Computed values

PET-OMat-S (machine-learned potential) run on Al5BP6 in Cm finished: formation energy = -0.50 eV/atom
HSE06@PBE run on LiSbO2 in Pmma, +3% biaxial strain in the (001) plane finished: computed energy band gap = 2.40 eV
DFT (r2SCAN) run on spinel CuCrTiS₄ in Imma, +1% biaxial (100) strain at constant perpendicular cell length finished: density of states within about 0.4 eV of the Fermi energy = 0.158 states/eV per atom, spin polarization near the Fermi level = 21.29 %, maximum local spin moment = 3.002 μB, elastic strain energy = 2.231 meV per atom, avg. in-plane stress (+ = tension) = 2.205 GPa
rev-vdW-DF2 run on W₂Mo₂Se₅Te₃ in P3m1 finished: formation energy = -0.42 eV/atom
PET-MAD-S 1.6 (machine-learned potential) run on Li₃WCl₆ in Fm3̄m finished: volume = 22.8 A^3/atom
GW (G₀W₀@PBE) run on RuSe₂ in Pnnm finished: computed energy band gap = 0.61 eV [observed: RuSe2 (Pa-3): band gap = 0.9 eV]
MACE-MPA-0 (machine-learned potential) run on HfNb₃Si₃Ge in Pm finished: volume = 16.1 A^3/atom
PET-OMat-S (machine-learned potential) run on Ta₄NbHfC₄ in C2/m finished: bulk modulus B0 = 238 GPa
DFT (PBE) run on CdZnSeTe in R3m, (101̄0)-plane biaxial strain: -1.2% finished: unit-cell parameter c = 21.10 Å, volumetric mass density = 5.500 g/cm^3, mean nearest-neighbour (NN) spacing = 2.565 Å, smallest first-neighbour distance of selenium = 2.465 Å, distance from Se to its farthest first-shell neighbor = 2.674 Å, out-of-plane strain ε⊥ for the (101̄0) orientation = 1.054 %
DFT (PBE) run on HgZnS₂ in R3m finished: volumetric mass density = 5.859 g/cm^3, mean nearest-neighbour (NN) spacing = 2.416 Å, cell length a = 4.026 Å, unit-cell parameter c = 20.00 Å, mean bond length between the S site and its 4 nearest neighbours = 2.482 Å
revTPSS run on Y₂CuO₄ in I4/mmm (remark: doubtful: it includes the strain energy of another functional's geometry) finished: formation energy = -2.72 eV/atom
PBE+D3(BJ) run on Sn₂S₃Se in Cm finished: cell length a = 13.38 Å, lattice parameter b = 3.716 Å, unit-cell parameter c = 6.422 Å, volumetric mass density = 4.888 g/cm^3, mean nearest-neighbour (NN) spacing = 2.606 Å, ∠(a, c) of the conventional cell = 118.6 °
DFT (r2SCAN) run on MgGeAs₂ in I4̄2d finished: average electron effective mass = 0.10 m₀
DFT (PBEsol) run on TaNbN in P3m1, -1% [0001] uniaxial strain finished: cell length a = 3.107 Å, unit-cell parameter c = 4.762 Å, volumetric mass density = 12.01 g/cm^3, mean nearest-neighbour (NN) spacing = 2.150 Å, smallest first-neighbour distance of nitrogen = 2.147 Å, distance from N to its farthest first-shell neighbor = 2.157 Å
DFT (PBE) run on CdInGaSe₄ in I4̄, (110)-plane biaxial strain: -4.5% finished: reciprocal of the direction-averaged inverse hole effective mass = 0.230 m₀, elastic strain energy = 25.39 meV per atom, avg. in-plane stress (+ = tension) = -3.265 GPa
DFT (PBEsol) run on TaInS₂ in P6̄m2, +0.5% [11̄00] uniaxial strain finished: density of states within about 0.2 eV of the Fermi energy = 0.313 states/eV per atom, ⟨vF⟩ = 5.024 10⁵ m/s, elastic strain energy = 0.160 meV per atom, axial stress under uniaxial loading (tensile positive) = 0.724 GPa
MACE-MPA-0 (machine-learned potential) run on CoAg in Fdd2 finished: volume = 14.6 A^3/atom
PET-OMAD-S (machine-learned potential) run on AuAg₂Sn₃ in Fmm2, -2% [100] uniaxial strain finished: volume = 21.1 A^3/atom
DFT (PBE) run on GeBi₂Te₄, freestanding sheet finished: EA = 4.25 eV
DFT (LDA) run on Sr₂HfTiO₆ in Amm2 (remark: doubtful) finished: reciprocal of the direction-averaged inverse hole effective mass = 1.336 m₀
AM05 run on CaCo₂Ge₂ in I4/mmm finished: volume = 15.6 A^3/atom
SCAN run on Ta₂O₅ in Pmm2, shear strain of +0.75% between the [001] and [100] directions finished: computed min. direct gap = 3.125 eV [observed: unstrained Ta2O5 (Amm2): band gap = 4.0 eV (powder, diffuse reflectance)]
LDA (VWN) run on TaN in P-62m, -3% biaxial strain in the (0001) plane finished: density of states within about 0.2 eV of the Fermi energy = 0.096 states/eV per atom
SevenNet-l3i5+D3(BJ) (machine-learned potential) run on LuYTa₂O₈ in C2 finished: formation energy = -3.32 eV/atom